Task: estimate the r2SCAN+rVV10 result for Rb2AuBi (space group Cmcm).
Answer: shear modulus 6 GPa and Young's modulus 16 GPa

Q: What does r2SCAN meta-GGA give for In8 Pt1 Sc2 (space group P4/mmm)?
A: The density is 8.10 g/cm³, the energy above competing phases is 17 meV/atom, the cohesive energy is 3.43 eV/atom and the states at Fermi level is 0.39 per eV per atom.

Q: What does r2SCAN meta-GGA give for monoclinic Gd2O3 (space group C2/m)?
A: The energy of formation is -3.7 eV/atom.
Measurements on it find a formation enthalpy of -3.7635 eV/atom (monoclinic, 298 K).

Q: What does r2SCAN+U+rVV10 give for SrFeO4 (space group I41/a)?
A: The largest atomic moment is 1.43 μB, the magnetisation is 0.00 T and the lead of parallel spins over the best other order is -8 meV per magnetic atom.

Q: What does r2SCAN meta-GGA give for Fe2 Si1 Ta1 (space group Fm-3m)?
A: The largest atomic moment is 1.34 μB, the magnetisation is 0.00 T, the size of the spin polarisation at Fermi level is 0.0 % and the lead of parallel spins over the best other order is -92.7 meV per magnetic atom.

Q: What does r2SCAN meta-GGA give for Fe3 Mn1 O12 Y4 (space group P-1)?
A: The density is 5.71 g/cm³, the energy above competing phases is 7 meV/atom and the cohesive energy is 6.25 eV/atom.

Q: What does DFT (PBE) give for O4 Sb1 Sc1 (space group I41md)?
A: The density is 5.21 g/cm³, the energy above competing phases is -97 meV/atom and the cohesive energy is 5.48 eV/atom.

Q: What does HSE06 hybrid DFT give for KPdF3 (space group Pm-3m)?
A: The theoretical band gap is 3.6 eV.

Q: What does r2SCAN+U give for Fe1 Mo1 O7 V1 (space group P-1)?
A: The theoretical least direct gap is 2.83 eV.

Task: estimate the r2SCAN meta-GGA result for Cu2 K1 O4 (space group Fmmm).
Answer: density 3.57 g/cm³, cohesive energy 3.62 eV/atom and states at Fermi level 0.38 per eV per atom

Q: What does r2SCAN+rVV10 give for Bi1 Na1 Zn1 (space group P4/nmm)?
A: The net moment is 0.0 μB/atom.

Task: estimate the DFT (PBE) result for Br4 Na1 Y1 (space group P2/m).
Answer: energy of formation -1.8 eV/atom

Task: estimate the r2SCAN meta-GGA result for Be2ZrN2 (space group P63/mmc).
Answer: volume 9 Å³/atom

Task: estimate the DFT (PBE) result for Li1 Rh1 (space group P-6m2).
Answer: density 6.81 g/cm³, energy above competing phases -92 meV/atom, cohesive energy 3.85 eV/atom and states at Fermi level 0.82 per eV per atom

Q: What does QSGW give for Bi1 Cl1 O2 Sr1 (space group P21/m)?
A: The least direct gap by QSGW is 6.97 eV.
When Bi1 Cl1 O2 Sr1 (Cmcm) is measured, the band gap is 3.5 eV (powder).

Task: estimate the HSE06 hybrid DFT result for Ga1 K2 Li1 N2 (space group Ibam).
Answer: theoretical band gap 2.6 eV

Q: What does r2SCAN+rVV10 give for Ba2 In1 O6 Ta1 (space group P4/mmm)?
A: The density is 7.75 g/cm³ and the cohesive energy is 6.24 eV/atom.

Q: What does DFT (PBEsol) give for Ge3 O10 Ti2 (space group Cm)?
A: The net moment is 0.0 μB/atom.

Task: estimate the r2SCANh result for Au1 O2 Rb1 (space group Pmn21).
Answer: theoretical least direct gap 2.60 eV, density 7.83 g/cm³ and energy above competing phases 102 meV/atom
Experiment gives Au1 O2 Rb1 (KCuO2 type, Cmcm) a density of 6.2 g/cm³ (X-ray diffraction).

Task: estimate the r2SCAN+rVV10 result for CuFeS2 (space group I-42d).
Answer: net moment 0.0 μB/atom

Task: estimate the r2SCAN meta-GGA result for Ga1 O6 Sb1 Sr2 (space group C2/m).
Answer: net moment 0.0 μB/atom

Q: What does r2SCAN meta-GGA give for Al2 Au2 Eu1 (space group I4/mmm)?
A: The net moment is 0.0 μB/atom.

Q: What does DFT (PBE) give for Al1 Hf1 O6 Ta1 (space group Fdd2)?
A: The theoretical least direct gap is 4.08 eV.

Task: estimate the HSE06 hybrid DFT result for berlinite-type BPO4.
Answer: volume 10 Å³/atom
In the lab, it shows a volume of 9.48 Å³/atom (diffraction).

Task: estimate the r2SCAN meta-GGA result for MgIrSn4 (space group I4/mcm).
Answer: density 8.56 g/cm³, energy above competing phases 88 meV/atom, cohesive energy 3.79 eV/atom and states at Fermi level 0.45 per eV per atom

Task: estimate the PBEsol+DMFT at 600 K with a fixed double counting result for Fe2 Sc3 Si3 (space group Cmcm) (double counting: fixed, kelvin: 600).
Answer: magnetic ions' share of the states at the poorer edge of the gap by DMFT, taken as 0 if there is no gap or a wide band sets it 0.0 %

Task: estimate the rev-vdW-DF2 result for Sn2Sb2Te5 (space group P3m1).
Answer: volume 33 Å³/atom

Task: estimate the r2SCAN meta-GGA result for F5 Lu1 Tl2 (space group Cmcm).
Answer: theoretical band gap 4.0 eV

Task: estimate the r2SCAN+rVV10 result for Ag1 Cl6 Pt1 (space group R-3).
Answer: energy of formation -0.6 eV/atom

Task: estimate the r2SCAN+rVV10 result for In1 Lu1 Mg2 Te5 (space group P3m1).
Answer: density 5.95 g/cm³, energy above competing phases 53 meV/atom and cohesive energy 3.56 eV/atom

Task: estimate the r2SCAN meta-GGA result for Fe11 Ga5 Mn4 (space group I4/m).
Answer: energy of formation -0.1 eV/atom

Q: What does r2SCAN+rVV10, harmonic give for LiAlP2S6 (space group P312) (element: Li)?
A: The root-mean-square displacement of Li along one axis at 298 K by r2SCAN is 0.180 Å.